Simulation summary

stannite Cu2CdSnTe4, +0.75% strain applied along the [100] axis; LDA; E_strain: 0.159 meV atom⁻¹; stress along the uniaxial loading direction (positive for tension): 0.273 GPa
TaNbCo (Fmmm); PBEsol; resistivity ρ at 300 K: 40.2 micro-ohm cm
Pt2Cu3Ni3 (Fmmm); BEEF-vdW; mean atomic volume: 12.8 Å^3/atom
rhombohedral Ta2Fe3Ni (R-3m); PET-OMat-S (machine-learned potential); VRH shear modulus G: 92.64 GPa; Young's modulus (Voigt–Reuss–Hill average): 237.5 GPa; single-crystal elastic constant C11: 325.1 GPa; single-crystal elastic constant C12: 125.4 GPa; single-crystal elastic constant C13: 103.0 GPa; single-crystal elastic constant C33: 319.7 GPa
tetragonal BeHg4S5 (I-4); PBEsol; bulk modulus B0: 66 GPa
monoclinic ordered Hf0.5Zr0.5SnS4 (C2/m); optB86b-vdW; DOS near EF (about ±0.4 eV): 0.166 states/eV per atom
tetragonal ScFeCo2C (P4/mmm); rev-vdW-DF2; DOS near EF (about ±0.4 eV): 0.672 states/eV per atom; spin polarization around the Fermi energy: -23.81 %; largest on-site spin moment: 0.524 Bohr magnetons
tetragonal MoAuAl (I4mm); rSCAN; DOS near EF (about ±0.2 eV): 0.475 states/eV per atom; ⟨vF⟩: 4.447 10⁵ m/s
montroydite (HgO), biaxial ε∥ = +2%, (001) plane; LDA; mean atomic volume: 15.6 Å^3/atom [experiment: unstrained HgO (Pnma): volume 16.07 Å³/atom (diffraction)]
α-SnS (Pnma), at 1 GPa; r²SCAN; min. optical phonon freq. at Γ (imag. as negative): 42.03 1/cm; lattice thermal conductivity at room temperature, averaged over x, y and z: 2.667 W/(m·K); lattice thermal conductivity (κxx + κyy + κzz)/3 at room temperature with one isotope per element: 2.738 W/(m·K) [experiment: SnS (Pnma) at ambient pressure: thermal conductivity 1.23 W/(m K) (polycrystal, 295 K, less the electrons' part, laser flash)]
tetragonal BeCu2SnTe4 (I-4), -1.6% strain applied along the [100] axis; MACE-MPA-0 (machine-learned potential); mean atomic volume: 27.7 Å^3/atom
hexagonal YPd2Al (P63/mmc), under +3.38% shear between [11-20] and [1-100]; PET-OMAD-S (machine-learned potential) (remark: without LO-TO splitting); ω_max(Γ): 303 1/cm
monoclinic ZnPt5 (C2/m); PBEsol; DOS near EF (about ±0.2 eV): 1.034 states/eV per atom; VRH shear modulus G: 73.61 GPa; Young's modulus (Voigt–Reuss–Hill average): 201.6 GPa; Poisson's ratio (Hill): 0.370; longitudinal wave velocity of the polycrystalline aggregate: 4.268 km/s; polycrystalline transverse sound velocity: 1.940 km/s
tetragonal InSe (I4/mmm); r2SCAN+rVV10; DOS near EF (about ±0.2 eV): 0.064 states/eV per atom
Pb3SnS2Se2 (Cmmm); rev-vdW-DF2; mean atomic volume: 28.6 Å^3/atom
rhombohedral SrAg4P2 (R-3m); PBEsol; single-crystal elastic constant C33: 104.2 GPa; single-crystal elastic constant C44: 25.76 GPa; Poisson's ratio (Hill): 0.356; longitudinal wave velocity of the polycrystalline aggregate: 3.919 km/s; polycrystalline transverse sound velocity: 1.853 km/s; Debye temperature (elastic): 232.5 K
hexagonal MoSe2 (P63mc); rVV10; min. optical phonon freq. at Γ (imag. as negative): 25.83 1/cm
orthorhombic Sr2IrNi2 (Immm); PBEsol; min. optical phonon freq. at Γ (imag. as negative): 89.07 1/cm; total EPC strength λ: 0.195; 300 K electron mean free path: 9.338 nm
hexagonal LaRh2Zn3 (P6/mmm), +2% [1-100] uniaxial strain, lateral dimensions fixed; HISS; DOS near EF (about ±0.2 eV): 0.476 states/eV per atom; E_strain: 2.837 meV atom⁻¹; stress along the uniaxial loading direction (positive for tension): 2.639 GPa
tetragonal Cs2HgGeSe4 (I-4); PET-OMAD-S (machine-learned potential); mean atomic volume: 33.4 Å^3/atom
ReB2-type RuB2 (P63/mmc), +2% uniaxial strain along [0001]; r2SCAN-L; DOS near EF (about ±0.2 eV): 0.397 states/eV per atom; stress along the uniaxial loading direction (positive for tension): 13.83 GPa
hexagonal Ti2W3C2N3 (P-6m2); LDA; mean atomic volume: 9.9 Å^3/atom
orthorhombic Sr2MgSe3 (Immm); PBEsol; highest zone-center phonon frequency of the computed cell: 219.1 1/cm
orthorhombic ordered Sn0.4Ge0.6 (Imma); GFN1-xTB (tight binding); min. optical phonon freq. at Γ (imag. as negative): 21.48 1/cm
tetragonal MgScSn2 (P4/mmm); HSE06; min. optical phonon freq. at Γ (imag. as negative): 97.96 1/cm
orthorhombic NbW2MoSi8 (Cmmm); r²SCAN; resistivity ρ at 300 K: 26.6 micro-ohm cm
rhombohedral MgTi2C (R-3m); r²SCAN; ρ × λ parallel to the c axis: 25.38 10⁻¹⁶ Ω m²
monoclinic YAlO3 (P21/m); PBEsol (remark: without LO-TO splitting); ω_max(Γ): 771 1/cm
Al3P2As (Imm2), +0.5% biaxial strain in the (100) plane; PBEsol; E_strain: 0.534 meV atom⁻¹; average in-plane normal stress (+ tensile, − compressive): 0.823 GPa
trigonal ordered Li3Sb0.5As0.5 (P-3m1), m/n superlattice, m = 2, n = 2; PBEsol; Debye temperature (elastic): 387.9 K
trigonal Al2BAs3 (P3m1), -0.5% strain applied along the [0001] axis; MS2; mean atomic volume: 19.8 Å^3/atom
monoclinic ordered Sb2Se0.5Te2.5 (C2/m); PBEsol; formation energy per atom: -0.07 eV per atom